First-principles data

crystal & space group & system & lab value & theory & calculated bandgap energy [eV] \\
\hline
RuGa2 & Fddd & (001) surface, 8.7 Å film & bulk RuGa2 (Fddd): band gap = 0.36 eV (polycrystal, 95% dense, Arrhenius fit of resistivity above 500 K) & HSEsol & 0.00 \\
ScBN$_{2}$ & P3m1, No. 156 & - & - & HSE06 & 3.36 \\
In3BAs2Sb2 & Cm & (010) surface, 6.3 Å film & - & HISS+SOC & 0.78 \\
AuBaSbTe$_{3}$(010) & P2$_{1}$/m, No. 11 & 4.4 Å thick film & - & HSE06 & 1.41 \\
Mo$_{4}$W$_{2}$Nb(110) & I4mm, No. 107 & 11.1 Å thick film & - & r²SCAN & 0.00 \\
Pd2Ag7 & P-31m & (10-10) surface, 17.0 Å film & - & HSE06 & 0.00 \\
hcp Hf(0001) & P6$_{3}$/mmc, No. 194 & 10.0 Å thick film & bulk Hf (hcp, P63/mmc): band gap = 0 eV (a metal, no gap) & rSCAN & 0.00 \\
V$_{2}$Ta$_{2}$Si$_{4}$As$_{3}$P & I4mm, No. 107 & - & - & GAM & 0.00 \\